First-principles data

Calculations on Cd_Si (site 2 of 2) in 4H-carborundum (1 in 16) with r²SCAN (remark: doubtful: the moment doesn't fit the electron count, so bands are partly filled on this k-mesh) yield a calculated widest gap near the Fermi level of 1.311 eV and a calculated gap between filled and empty levels of 0.000 eV. When undoped SiC (4H polytype, P63mc) is measured, the band gap is 3.26 eV. Calculations on Na substituting for Ta in L12 TaCo3 [Pm-3m] (1 in 8) with rev-vdW-DF2 yield a density of states within about 0.4 eV of the Fermi level of 1.296 states/eV per atom. With LDA, we obtain for Nb3WSi2C6 [P3m1] a density of states within about 0.4 eV of the Fermi level of 0.460 states/eV per atom. With PBEsol+DMFT, we obtain for Mn_Fe in WFe4Zn [F-43m] (1 in 16) a largest lasting moment of a d shell in the paramagnet of 1.233 μB and a largest instantaneous moment of a d shell of 2.335 μB.